Formula & Symmetry & Case & Functional & Remark & Result & lab value \\
\hline
zinc-blende cadmium telluride & F-43m, No. 216 & -1% uniaxial strain along [111] & bond-order (force field) & - & volume 33.9 Å³/atom & unstrained CdTe (F-43m): volume = 34.01 Å³/atom (diffraction) \\
Al8Cu4Y & I4/mmm, No. 139 & -3% uniaxial strain along [110] & DFT-PBE & - & mean transverse strain 0.761 % & - \\
Au2AgN & P4/mmm, No. 123 & -1% biaxial strain in the (001) plane & DFT-PBEsol & - & lowest optical phonon at the zone centre (negative if imaginary) -38.72 cm⁻¹ & - \\
PtPdS2 & Pmmm, No. 47 & Pmmm order with 67% unlike pairs & DFT-PBEsol & doubtful: it includes the strain energy of another functional's geometry & energy relative to the Pmm2 order 0.465 meV/atom & - \\
HfZrO4 (HZO) & P21/m, No. 11 & -1.5% biaxial strain in the (010) plane & DFT-PBEsol & - & mean electron effective mass 0.82 m_e & - \\
CuFeRe2 & Pmm2, No. 25 & -3.6% uniaxial strain along [001] & DFT-PBE & - & volume 13.2 Å³/atom & - \\
Al4NiTi & Amm2, No. 38 & - & DFT-PBE & - & calculated band gap 0.00 eV & - \\
Sn3Ge2Si9 & R3m, No. 160 & - & PET-OMat-S (machine-learned potential) & - & formation energy 0.12 eV/atom & - \\
SnGeSi4O12 & C2, No. 5 & -2.4% biaxial strain in the (001) plane & rigid-ion Morse (force field) & - & energy relative to the unstrained cell 3.661 meV/atom; mean in-plane stress, positive in tension -1.741 GPa & - \\
L11 PtPd & - & +3% shear strain between [11-20] and [0001] & DFT (LDA) & - & mean distance to the nearest neighbour 2.706 Å; shortest distance from Pd to its first shell of neighbours 2.706 Å; longest distance from Pd to its first shell of neighbours 2.773 Å & - \\
half-Heusler titanium nickel tin & - & - & rev-vdW-DF2 & - & volume 17.6 Å³/atom & volume = 17.47 Å³/atom (diffraction) \\
IrW2NbO8 & Cmmm, No. 65 & +1.12% shear strain between [100] and [010] & DFT-PBE & - & energy relative to the unstrained cell 0.261 meV/atom; shear stress 0.489 GPa & - \\
alpha-cristobalite silicon dioxide & - & -1.5% uniaxial strain along [001] & DFT-PBE & - & lattice constant a 5.085 Å; lattice constant c 7.004 Å; density 2.203 g/cm³; mean distance to the nearest neighbour 1.625 Å; shortest distance from Si to its first shell of neighbours 1.625 Å; longest distance from Si to its first shell of neighbours 1.625 Å & unstrained SiO2 (cristobalite, P41212): density = 2.26 g/cm³ (X-ray density, phase in fly ash sintered at 1200 C, X-ray diffraction); unstrained SiO2 (α-cristobalite, P41212): a = 4.973, c = 6.924 Å \\
GeVCSn & P-4m2, No. 115 & on the lattice of GeSiCSn & DFT-PBEsol & - & net magnetic moment 0.07 μB/atom & - \\
In2NAs & P-4m2, No. 115 & - & revPBE+D3(BJ) & - & lowest optical phonon at the zone centre (negative if imaginary) 62.42 cm⁻¹ & - \\
AlScN2 & P3m1, No. 156 & - & DFT (LDA) & - & calculated band gap 3.08 eV & - \\
Zn4S3Se & P3m1 & -1% uniaxial strain along [11-20] & HSE06@PBE & - & calculated smallest direct gap 2.682 eV & - \\
NbN (niobium mononitride) & I41md, No. 109 & - & DFT-r2SCAN & - & elastic constant C33 646.8 GPa; elastic constant C44 221.5 GPa; Poisson's ratio (Hill average) 0.203; longitudinal speed of sound in a polycrystal 8.980 km/s; transverse speed of sound in a polycrystal 5.479 km/s; elastic Debye temperature 813.4 K & NbN (hexagonal epsilon-NbN, P63/mmc): Poisson's ratio = 0.272 (ceramic, 300 K, ultrasonic interferometry), longitudinal speed of sound = 8.77 km/s (ceramic, 300 K, ultrasonic interferometry), transverse speed of sound = 4.91 km/s (ceramic, 300 K, ultrasonic interferometry); NbN (phase not stated): Debye temperature = 309 K \\
Zr2TiSiO8 & Cmm2, No. 35 & - & DFT-PBE & - & density 4.800 g/cm³; mean distance to the nearest neighbour 1.911 Å; lattice constant a 6.562 Å; lattice constant b 6.627 Å; lattice constant c 6.148 Å; mean distance from the Ti site to its 6 nearest neighbours 1.989 Å & - \\
Co5Ir & C2/m, No. 12 & +1.5% uniaxial strain along [100] & DFT (LDA) & - & calculated band gap 0.00 eV & - \\
LiOsCa2O6 & Fm-3m & - & MACE-MPA-0 (machine-learned potential) & - & bulk modulus 97 GPa & - \\
elpasolite Cs2LiLaCl6 & Fm-3m & +1.5% shear strain between [001] and [110] & DFT-PBEsol & - & energy relative to the unstrained cell 0.212 meV/atom; shear stress 0.153 GPa & - \\
TeTiO4 & Cmmm, No. 65 & - & DFT-PBEsol & - & mean electron effective mass 0.38 m_e & - \\
cubic spinel cadmium indate & - & +2.4% biaxial strain in the (001) plane & SevenNet-l3i5 (machine-learned potential) & - & energy relative to the unstrained cell 7.054 meV/atom; mean in-plane stress, positive in tension 3.202 GPa & - \\
NaCl-type cadmium sulphide & - & started as rocksalt & PBE+D3(BJ) & - & volume 20.0 Å³/atom & CdS (F-43m): volume = 24.81 Å³/atom (diffraction) \\
BAlSb2 & R3m, No. 160 & - & DFT-PBE & doubtful & density of states within about 0.2 eV of the Fermi level 0.045 states/eV per atom & - \\
KLaSn2O6 & P4/mmm & - & WC & - & formation energy -2.19 eV/atom & - \\
CsTlIBr & P4/mmm & - & PET-MAD-S 1.6 (machine-learned potential) & - & shear modulus (Hill average) 5.38 GPa; Young's modulus (Hill average) 14.12 GPa & - \\
AuPd2 & Cmcm, No. 63 & at 8 GPa & DFT-PBEsol & - & volume 14.8 Å³/atom & - \\
Al4PAs3 & I-42m, No. 121 & - & GFN1-xTB (tight binding) & - & shear modulus (Hill average) 30.72 GPa; Young's modulus (Hill average) 80.15 GPa; elastic constant C11 94.74 GPa; elastic constant C12 55.17 GPa; elastic constant C13 55.51 GPa; elastic constant C33 93.70 GPa & - \\
BaSrHfSnO6 & F-43m & - & SevenNet-l3i5 (machine-learned potential) & - & formation energy -2.79 eV/atom & - \\
CdGa2S2Se2 & C2 & - & DFT-PBEsol & - & formation energy -0.64 eV/atom & - \\